Simulation summary

PBE run on SrPbCrNbO6 (space group F-43m), under biaxial strain of -0.75% in the (001) plane finished: theoretical density = 7.111 g/cm³, mean distance to the closest neighbouring atom = 2.141 Å, d_min(Pb–first shell) = 2.795 Å, longest Pb bond length in the first coordination shell = 2.813 Å, strain perpendicular to the (001) plane = 0.528 %
PBE run on Nb2CoInS2 (space group Pm) finished: theoretical density = 7.048 g/cm³, mean distance to the closest neighbouring atom = 2.351 Å, a = 5.249 Å, lattice parameter b = 3.291 Å, unit cell dimension c = 6.130 Å, angle β between the conventional lattice vectors a and c = 109.5 °
PBE run on GaY2H9 (space group P-3m1) finished: theoretical density = 2.241 g/cm³, mean distance to the closest neighbouring atom = 1.896 Å, a = 5.620 Å, unit cell dimension c = 6.952 Å, average of the 6 shortest interatomic distances from the Y site = 2.123 Å
r2SCAN+D3(BJ) run on Nb2SSe2Te (space group P3m1), P3m1-ordered, unlike-pair fraction 27% finished: theoretical density = 6.159 g/cm³, mean distance to the closest neighbouring atom = 2.587 Å, a = 3.482 Å, unit cell dimension c = 25.85 Å
PBE run on Nb3TiS8 (space group C2/m) finished: theoretical density = 3.972 g/cm³, mean distance to the closest neighbouring atom = 2.411 Å, a = 12.02 Å, lattice parameter b = 6.718 Å, unit cell dimension c = 6.037 Å, angle β between the conventional lattice vectors a and c = 90.43 °
PBE run on WTaCAl (space group R3m) finished: theoretical density = 11.77 g/cm³, mean distance to the closest neighbouring atom = 2.317 Å, a = 3.062 Å, unit cell dimension c = 21.06 Å, average of the 3 shortest interatomic distances from the Ta site = 2.167 Å
PBE run on CuMnRh2F12 (space group P-1) (remark: not the ground state) finished: theoretical density = 4.558 g/cm³, mean distance to the closest neighbouring atom = 1.916 Å, a = 5.064 Å, lattice parameter b = 5.378 Å, unit cell dimension c = 8.771 Å, average of the 6 shortest interatomic distances from the Mn site = 1.883 Å
PBE run on gamma-Si3N4 (space group Fd-3m) finished: theoretical density = 3.945 g/cm³, mean distance to the closest neighbouring atom = 1.816 Å, a = 7.788 Å, shortest Si–X distance (X any atom) = 1.787 Å [measured: density 4 g/cm³ (γ), a = 7.734 Å (γ (cubic spinel), synchrotron radiation)]
LDA run on Pt2NiZn (space group C2/m) finished: theoretical density = 16.09 g/cm³, mean distance to the closest neighbouring atom = 2.606 Å, a = 8.527 Å, lattice parameter b = 2.721 Å, unit cell dimension c = 4.661 Å, angle β between the conventional lattice vectors a and c = 100.9 °
PBEsol run on Zn3Hg3S3TeSe2 (space group P31m) finished: theoretical density = 6.595 g/cm³, mean distance to the closest neighbouring atom = 2.425 Å, a = 7.130 Å, unit cell dimension c = 6.746 Å, average of the 4 shortest interatomic distances from the Zn site = 2.467 Å
PBE run on L11 NiCu finished: theoretical density = 8.954 g/cm³, mean distance to the closest neighbouring atom = 2.515 Å, a = 2.515 Å, unit cell dimension c = 12.41 Å, shortest Ni–X distance (X any atom) = 2.515 Å
PBEsol run on Ti3SiO8 (space group Cmmm) finished: theoretical density = 4.271 g/cm³, mean distance to the closest neighbouring atom = 1.858 Å, a = 6.340 Å, lattice parameter b = 6.361 Å, unit cell dimension c = 5.778 Å, average of the 6 shortest interatomic distances from the Ti site = 1.951 Å
PBE+D3(BJ) run on body-centered tetragonal ZnO finished: theoretical density = 5.361 g/cm³, mean distance to the closest neighbouring atom = 1.951 Å, a = 5.551 Å, unit cell dimension c = 3.273 Å, shortest Zn–X distance (X any atom) = 1.951 Å [measured: ZnO (P63mc): density 5.6 g/cm³ (pigment)]
r2SCAN+D3(BJ) run on GeC (space group P6_3/mmc) finished: theoretical density = 3.949 g/cm³, mean distance to the closest neighbouring atom = 1.853 Å, a = 3.210 Å, unit cell dimension c = 7.978 Å, average of the 3 shortest interatomic distances from the Ge site = 1.853 Å
PBEsol run on WSi2 (space group P6/mmm) finished: theoretical density = 9.666 g/cm³, mean distance to the closest neighbouring atom = 2.513 Å, a = 4.295 Å, unit cell dimension c = 2.581 Å, shortest W–X distance (X any atom) = 2.581 Å [measured: WSi2 (C11b, I4/mmm): density 9870 kg/m³]
PBE run on Ca3Hg2 (space group P4/mbm) finished: theoretical density = 5.607 g/cm³, mean distance to the closest neighbouring atom = 3.249 Å, a = 8.623 Å, unit cell dimension c = 4.154 Å, d_avg (Ca site to first-shell neighbours) = 3.289 Å [measured: a = 8.476, c = 4.197 Å (U3Si2 type)]
PBE run on bcc Fe (space group Im-3m) finished: theoretical density = 8.185 g/cm³, mean distance to the closest neighbouring atom = 2.451 Å, a = 2.830 Å, average of the 8 shortest interatomic distances from the Fe site = 2.451 Å [measured: density 7.9 g/cm³ (α bcc), a = 2.866 Å (bcc, ferrite phase in carbon steel)]
PBEsol run on Hf2SnO6 (space group P-3m1) finished: theoretical density = 9.854 g/cm³, mean distance to the closest neighbouring atom = 2.172 Å, a = 3.529 Å, unit cell dimension c = 8.931 Å, average of the 8 shortest interatomic distances from the Sn site = 2.200 Å
PBE run on Zr3S (space group P6_322) finished: theoretical density = 5.833 g/cm³, mean distance to the closest neighbouring atom = 2.474 Å, a = 5.911 Å, unit cell dimension c = 5.754 Å, average of the 6 shortest interatomic distances from the S site = 2.474 Å
PBE run on L12 TiCo3 (space group Pm-3m) finished: theoretical density = 7.985 g/cm³, mean distance to the closest neighbouring atom = 2.547 Å, a = 3.602 Å, average of the 12 shortest interatomic distances from the Ti site = 2.547 Å [measured: a = 3.613 Å (cubic)]
PBE run on Ru11Ir (space group Pmm2) finished: theoretical density = 13.06 g/cm³, mean distance to the closest neighbouring atom = 2.654 Å, a = 2.721 Å, lattice parameter b = 12.90 Å, unit cell dimension c = 4.721 Å, average of the 12 shortest interatomic distances from the Ir site = 2.703 Å
PBE run on BaGe (space group Cmcm) finished: theoretical density = 5.160 g/cm³, mean distance to the closest neighbouring atom = 3.073 Å, a = 5.092 Å, lattice parameter b = 12.21 Å, unit cell dimension c = 4.345 Å, average of the 7 shortest interatomic distances from the Ba site = 3.511 Å [measured: a = 5.057, b = 11.942, c = 4.299 Å (diffraction, on the paper's own axes)]
PBE run on Li6FeCl8 (space group Fm-3m) finished: theoretical density = 2.308 g/cm³, mean distance to the closest neighbouring atom = 2.532 Å, a = 10.31 Å, average of the 6 shortest interatomic distances from the Fe site = 2.479 Å [measured: a = 10.293 Å (powder, X-ray diffraction)]
rev-vdW-DF2 run on GeS (space group F-43m) finished: theoretical density = 3.121 g/cm³, mean distance to the closest neighbouring atom = 2.625 Å, a = 6.062 Å, shortest Ge–X distance (X any atom) = 2.625 Å [measured: GeS (amorphous): density 3.31 g/cm³]